Calculations on CdSnZn (space group P63mc) with MS1 (remark: doubtful: it includes the strain energy of another functional's geometry) yield a ΔE_f of 0.1 eV/atom. Calculations on Ga2SSe2 (space group Imm2) (+2% biaxial strain in the (001) plane) with DFT (r2SCAN) yield a lattice parameter along the a axis of 3.911 Å, a b-axis lattice constant of 11.62 Å, a unit-cell parameter c of 5.455 Å, a ρ of 4.413 g/cm^3, a mean distance to the closest neighbouring atom of 2.311 Å and a minimum first-shell coordination distance d_min of S of 2.220 Å. Calculations on CaGa2In (space group Cmcm) with DFT-PBEsol yield a lowest zone-center optical phonon frequency (negative if imaginary) of 64.10 1/cm. With DFT-PBEsol, we obtain for CHfN3Nb3 (space group P3m1) a lowest zone-center optical phonon frequency (negative if imaginary) of 96.32 1/cm, a basal-plane resistivity due to electron-phonon scattering at room temperature of 42.12 micro-ohm cm, an e-ph resistivity at room temperature (I ∥ c) of 31.84 micro-ohm cm, an electron-phonon coupling constant λ of 0.590 and an electronic mean free path at room temperature of 4.053 nm. With DFT (r2SCAN), we obtain for Mg3MoP4 (space group Pmn21) a lowest zone-center optical phonon frequency (negative if imaginary) of 62.63 1/cm. Calculations on AlSe4W (space group Cmmm) with PET-OMAD-S (machine-learned potential) (remark: without LO-TO splitting) yield a maximum zone-center phonon frequency (no LO-TO splitting) of 363 1/cm. With PET-MAD-S 1.6 (machine-learned potential), we obtain for MoO6Ra2Y (space group Fm-3m) ((001) biaxial strain, ε = -0.75%) a strain energy of 1.522 meV/atom and a mean in-plane normal stress in the tension-positive convention of -2.049 GPa. Calculations on CuSiSr (space group P4/nmm) with TPSS yield a cell volume per atom of 22 Å3/atom. Calculations on KRb2VO4 (space group I-42m) (at 2.5 GPa) with DFT (r2SCAN) yield a computed E_gap of 4.2 eV. In the lab, BP (F-43m) shows a volume of 11.68 Å³/atom (diffraction). Calculations on boron monophosphide (space group P42/mnm) with DFT-PBEsol yield a cell volume per atom of 12 Å3/atom. With DFT-PBEsol, we obtain for Ag4AuSn (space group C2) (-3.6% uniaxial strain along [001]) (remark: without LO-TO splitting) a maximum zone-center phonon frequency (no LO-TO splitting) of 175 1/cm. With hybrid DFT (HSE06), we obtain for CdHg2S5Zn2 (space group R3m) a cell volume per atom of 23 Å3/atom. Measurements on unstrained CuLaO2 (R-3m) find a volume of 18.10 Å³/atom (diffraction). Calculations on 3R-CuLaO2 (ε_[11-20] = +2%, uniaxial) with MS1 yield a cell volume per atom of 18 Å3/atom. With MS-PBEl, we obtain for ordered GaSb0.75P0.25 (space group P-43m) a formation energy referenced to the F-43m phases of GaP and GaSb of 47.18 meV/atom. Calculations on AlCdGaSe3Te (space group P1) ((100) biaxial strain, ε = +3%) with DFT (r2SCAN) yield a distance from Ga to its farthest first-shell neighbor of 2.627 Å and a strain perpendicular to the (100) plane of -2.308 %. With DFT-PBEsol, we obtain for beta-strontium dibromide a highest Γ-point phonon frequency of the simulation cell of 137.3 1/cm.